crystal; space group; system; functional; remark; result; expt.
Al2Cu2Ti3; I4mm; -4.5% biaxial strain in the (001) plane; GGA-PBEsol; -; "electronic DOS in a window of about ±0.2 eV centered on the Fermi energy 0.688 states/eV per atom; strain energy per atom 28.08 meV atom⁻¹; mean in-plane stress σ_∥ (positive = tensile) -7.186 GPa"; -
As2LuPZn3; P-6m2; -0.5% uniaxial strain along [0001]; DFT-LDA; -; "strain energy per atom 0.369 meV atom⁻¹; longitudinal stress in uniaxial tension (+) or compression (−) -0.910 GPa"; -
SiGe5N8; Pm; -0.75% biaxial strain in the (001) plane; r²SCAN; -; "maximum first-shell N–neighbour separation r_max 1.865 Å; relative change in the (001) interplanar spacing 0.573 %"; -
21R-SiC; R3m; +4.5% uniaxial strain along [0001], other dimensions held; GGA-PBEsol; -; electron band mass 0.53 m₀; unstrained SiC (phase not stated): electron mass = 0.6 m_e (mean value)
CsCNSe; Pnma; -; PBE+D3(BJ); doubtful: it includes the strain energy of another functional's geometry; enthalpy of formation -0.4 eV per atom; -
wurtzite AlAs; P63mc; -; revPBE+D3(BJ); -; calculated direct gap E_g,dir 1.699 eV; AlAs (F-43m): smallest direct gap = 3.02 eV (300 K)
Cu4In3Sn; Pmm2; -2% uniaxial strain along [100]; GGA-PBE; -; "electronic DOS in a window of about ±0.2 eV centered on the Fermi energy 0.322 states/eV per atom; strain energy per atom 1.345 meV atom⁻¹; longitudinal stress in uniaxial tension (+) or compression (−) -1.033 GPa"; -
AlGaP2; P3m1; -; optB88-vdW; -; hole effective mass (harmonic mean over directions) 0.306 m₀; -
HfO8Zr3; P-4m2; +5.4% shear strain between [110] and [001]; PET-OMat-S (machine-learned potential); -; "strain energy per atom 1.626 meV atom⁻¹; σ_shear 0.859 GPa"; -
LuO7ScZr2; Imma; -; GGA-PBEsol; -; atomic volume 12 Å³ per atom; -
FePt3; P4/mmm; +3.6% biaxial strain in the (001) plane; LDA (VWN); -; net magnetization 0.0 μB per atom; unstrained FePt3 (disordered, Fm-3m): saturation moment per atom = 1 μB (disordered by plastic deformation, 24.9 at.% Fe)
BN; Fmm2; -1.2% uniaxial strain along [100]; HSE; -; calculated direct gap E_g,dir 5.949 eV; BN (hexagonal (layered), P63/mmc): smallest direct gap = 6.42 eV (film, 300 K, photocurrent excitation spectroscopy)